Benchmark for C6H6MnO6S (Pnma)

Volume. Experiment gives 11.22 Å³/atom (293 K, diffraction). Calculations give 10.81 Å³/atom with r2SCAN+rVV10.